First-principles data

[HSE] tetragonal AgCd2GaTe4 (I-42m, No. 121): theoretical bandgap energy = 1.4 eV
[r²SCAN] triclinic K3Na2LiP18 (P1, No. 1): theoretical bandgap energy = 1.8 eV
[DD-RSH-CAM with spin-orbit coupling] tetragonal BeGeB2N4 (I-42m, No. 121): theoretical bandgap energy = 5.3 eV
[GGA-PBEsol] tetragonal NaCaN4 (I4_1/amd, No. 141): theoretical bandgap energy = 0.0 eV
[r²SCANh] orthorhombic ordered GaSb0.5As0.5 (Pmn2_1, No. 31): theoretical bandgap energy = 0.6 eV [measured: GaSb0.5As0.5 (alloy, F-43m): band gap 0.81 eV]
[HSE] orthorhombic Th3SnO8 (Pca2_1, No. 29): theoretical bandgap energy = 4.1 eV
[evGW0] orthorhombic ordered Sn0.75Ge0.25O2 (Immm, No. 71): theoretical bandgap energy = 3.6 eV
[HSE] rhombohedral LiAlW4Si7N16 (R3m, No. 160): theoretical bandgap energy = 2.5 eV
[r²SCAN] tetragonal LaDyTi2O5S2 (I4mm, No. 107) (remark: 4f levels left out): theoretical bandgap energy = 1.1 eV
[DD-RSH-CAM with spin-orbit coupling] monoclinic Rb2SnTe4 (C2/m, No. 12): theoretical bandgap energy = 1.6 eV
[r²SCAN] Pb4Ti3VO12 (I4mm): theoretical bandgap energy = 1.5 eV
[HSE] hexagonal tin selenide (P6_3mc, No. 186): theoretical bandgap energy = 2.2 eV [measured: SnSe (orthorhombic distorted rock salt): band gap 0.9 eV (300 K, indirect)]
[HSE] tetragonal NaCuTe (P4/nmm, No. 129): theoretical bandgap energy = 1.6 eV
[HSE] Mg2CdZn2S5 (I-4m2): theoretical bandgap energy = 3.4 eV
[HSE] orthorhombic Ba3PdO4 (Pnma, No. 62): theoretical bandgap energy = 3.5 eV
[GGA-PBEsol] cubic Cu9Al3Ge (P-43m, No. 215): theoretical bandgap energy = 0.0 eV
[r²SCAN] cubic barium zirconate: theoretical bandgap energy = 3.7 eV [measured: band gap 4.76 eV (cubic perovskite, UV-visible transmittance)]
[r²SCAN] monoclinic Na2YInSe4 (P2/c, No. 13): theoretical bandgap energy = 1.8 eV
[HSE] monoclinic KMgAlAs2 (P2_1/c, No. 14): theoretical bandgap energy = 2.2 eV
[PBE0] monoclinic LuCdF5 (P2_1/c, No. 14): theoretical bandgap energy = 7.6 eV
[r²SCAN] orthorhombic LaIrSb3 (Pbcm, No. 57): theoretical bandgap energy = 0.0 eV
[r²SCAN] Na3AuB3H3 (Im-3): theoretical bandgap energy = 0.0 eV
[HSE] rhombohedral In7B6Se6 (R-3, No. 148): theoretical bandgap energy = 0.5 eV
[HSE] rhombohedral Y6WO12 (R-3, No. 148): theoretical bandgap energy = 4.6 eV